* hexagonal CEr5Ge3 [P63/mcm]: r²SCAN (remark: 4f moments left out) magnetic moment 0.00 μB/atom
* monoclinic BiGa7Se20 [Cm]: rev-vdW-DF2 magnetic moment 0.00 μB/atom
* Sc11Ge10 [I4/mmm], interstitial He: r²SCAN binding energy of a single interstitial He atom -2.06 eV, excess volume of the cell with one added He atom over the pristine cell 9.6 Å³, M_tot(host cell + one He atom) − M_tot(host cell) 0.00 μB
* LiBa2Fe2N3 [C2/c]: r²SCAN calculated minimum direct energy gap 0.77 eV
* (31-1)-oriented monoclinic CTaZr surface [C2/m]: r²SCAN specific surface energy 2.23 J/m²
* trigonal Al2CaGe2 [P-3m1]: r2SCANh magnetic moment 0.00 μB/atom
* LiTl2CuSe4 [I-4]: HSE06 calculated minimum direct energy gap 0.69 eV, calculated band gap with SOC 0.59 eV, crystallographic density D_x 6.24 g/cm³, formation energy with respect to competing phases 2 meV atom⁻¹
* monoclinic ordered Sc0.25Al0.75N [Cm]: r²SCAN hydrogenic donor binding energy 56.2 meV, effective Bohr radius of a hydrogenic donor 13.3 angstrom, effective static dielectric constant seen by a point charge 9.6
* (001)-oriented tetragonal CaO9Sr2Zr3 surface [P4/mmm]: band alignment (HSE06, as a correction to r2SCAN+rVV10) (remark: a learned potential puts a cut that couldn't be used 0.48 J/m² lower; the crystal distorts in a learned potential) HER driving force of conduction-band electrons at pH 7 from HSE06 3.39 eV, band-edge overpotential for oxygen evolution χ(O₂) at pH 7 (HSE06) 0.27 eV, minimum HSE06 band-edge margin of the lowest-energy surface for straddling the water redox potentials at neutral pH 0.27 eV
* Ba2Zn3As2O2 [I4/mmm], (118) surface: r²SCAN specific surface energy 0.70 J/m²
* Y3Rh7As4 [C2/m]: r²SCAN crystallographic density D_x 9.08 g/cm³, formation energy with respect to competing phases -30 meV atom⁻¹, cohesion energy 5.41 eV per atom, density of states at the Fermi level 0.59 per eV per atom
* (10-1)-oriented monoclinic CuMgO2 surface [C2/m]: r²SCAN non-dissociative NH3 adsorption energy with the r2SCAN functional -0.59 eV
* NiTeO4 [P21/c]: r2SCAN+U+rVV10 max. atomic moment 1.71 μB, saturation magnetic polarisation J_s 0.00 T, E(lowest non-FM order) − E(FM) -17 meV per magnetic atom
* cubic O3RuSr [Pm-3m]: r²SCAN crystallographic density D_x 6.43 g/cm³, formation energy with respect to competing phases 26 meV atom⁻¹, cohesion energy 5.35 eV per atom, density of states at the Fermi level 0.23 per eV per atom [experimental value: O3RuSr (orthorhombic, Pnma): density 6.484 g/cm³]
* tetragonal CuFSSr [P4/nmm]: r²SCAN electronic part of the relative permittivity at the r²SCAN level 4.89
* rhombohedral Ta6Zn7 [R-3m]: r²SCAN bulk modulus B_0 180 GPa
* scheelite-type AsO4Y: a search for hops corrected in HSE06 (with a learned potential, which alone relaxed some or all structures) HSE06 3D percolation barrier for interstitial H migration 0.493 eV
* La24In7SbO48 [Cm], (021) surface: r²SCAN specific surface energy 0.77 J/m²
* tetragonal H2NaO2Rb [I4/mcm]: HSE06 calculated minimum direct energy gap 5.53 eV, calculated band gap with SOC 5.44 eV
* beta-GaInO3: r²SCAN crystallographic density D_x 6.26 g/cm³, formation energy with respect to competing phases -1 meV atom⁻¹, cohesion energy 4.72 eV per atom
* tetragonal Ga2GeSe [I-42d]: HSE06+D3 calculated energy band gap 1.38 eV
* Cu3PSe4 [Pmn21]: HSE06 calculated minimum direct energy gap 1.07 eV, calculated band gap with SOC 1.01 eV [experimental value: band gap 1.35 eV (optical band gap)]
* orthorhombic Ag3S4Sb [Pmn21], hydrogen interstitial: the study of a defect (r2SCAN, against HSE06's band edges) defect formation energy at mid-gap under the most favorable growth conditions 0.95 eV
* monoclinic O8Pb2Ti3 [C2/m], wavelength: 365, thickness: 1000, diameter: 30, bias: 2, gap: HSE06, bands: semilocal: HSE06, with r2SCAN's spin-orbit correction calculated band gap energy E_g of the photodiode material 2.76 eV